DFT results

beryllium zinc sulfide BeZnS2 (P-4m2), -2.4% uniaxial strain along [001] | DFT (PBEsol) | volume per atom 16.4 Å³/atom
lithium beryllium phosphide LiBeP (P4/nmm) | DFT (PBEsol) | volume per atom 12.8 Å³/atom [lab value: volume 13.15 Å³/atom (diffraction)]
CaCN2 (R-3m), +3% uniaxial strain along [0001] | PET-OMat-S (machine-learned potential) | volume per atom 15.0 Å³/atom [lab value: unstrained CaCN2 (R-3m): volume 14.54 Å³/atom (diffraction)]
CdZnO2 (R3m) | PET-OMAD-S (machine-learned potential) | volume per atom 13.8 Å³/atom
yttrium gold germanide YAuGe (P63mc) | DFT (r2SCAN) | volume per atom 20.9 Å³/atom [lab value: volume 20.52 Å³/atom (diffraction)]
iridium oxide IrO2 (P42/mnm) | PET-OMAD-S (machine-learned potential) | volume per atom 10.5 Å³/atom [lab value: volume 10.68 Å³/atom (diffraction)]
ordered ZnS0.5Te0.5 (P3m1) | DFT (PBEsol) | volume per atom 23.5 Å³/atom
ordered LaAs0.5P0.5 (P4/mmm) | DFT (PBEsol) | volume per atom 27.6 Å³/atom
zirconium sulfide ZrS (P4/nmm) | rVV10 | volume per atom 18.5 Å³/atom [lab value: volume 19.88 Å³/atom (diffraction)]
SiS2 (P3221) | PET-OMAD-S (machine-learned potential) | volume per atom 21.0 Å³/atom [lab value: SiS2 (I-42d): volume 21.34 Å³/atom (diffraction)]
WCu (P4/nmm) | PET-OMAD-S (machine-learned potential) | volume per atom 13.9 Å³/atom
ordered Mg2Sn0.25Ge0.75 (Pm-3m) | revPBE | volume per atom 23.9 Å³/atom
Cs2AgSbBr6 double perovskite (Fm-3m) | DFT (PBE) | volume per atom 37.1 Å³/atom
B1 BaS | DFT (r2SCAN) | volume per atom 33.1 Å³/atom [lab value: volume 32.58 Å³/atom (diffraction)]
hcp K (P63/mmc) | DFT (PBEsol) | volume per atom 71.1 Å³/atom [lab value: K (Im-3m): volume 72.23 Å³/atom (78 K, diffraction)]
niccolite (NiAs) | DFT (PBE) | volume per atom 14.6 Å³/atom [lab value: volume 14.07 Å³/atom (diffraction)]
LaMg2 intermetallic (Fd-3m) | SCAN | volume per atom 27.9 Å³/atom [lab value: volume 28.27 Å³/atom (diffraction)]
NiCuAl2 intermetallic (P4/mmm) | PET-OMat-S (machine-learned potential) | volume per atom 12.5 Å³/atom
titanium vanadium carbide TiVC2 (P4/mmm) | DFT (r2SCAN) | volume per atom 9.5 Å³/atom
B20 PtAl | DFT-LDA | volume per atom 14.1 Å³/atom
CaC2-type YC2 | DFT (PBE) | volume per atom 14.0 Å³/atom [lab value: volume 13.95 Å³/atom (diffraction)]
2H-SiC, at 6 GPa | PET-OMAD-S (machine-learned potential) | volume per atom 10.1 Å³/atom [lab value: SiC (P63mc) at ambient pressure: volume 10.34 Å³/atom (diffraction)]
NaCl-type HfC | PET-MAD-S 1.6 (machine-learned potential) | volume per atom 12.5 Å³/atom
indium aluminum oxide InAlO3 (R3m), -0.5% biaxial strain in the (0001) plane | PET-OMAD-S+D3(BJ) (machine-learned potential) | volume per atom 10.7 Å³/atom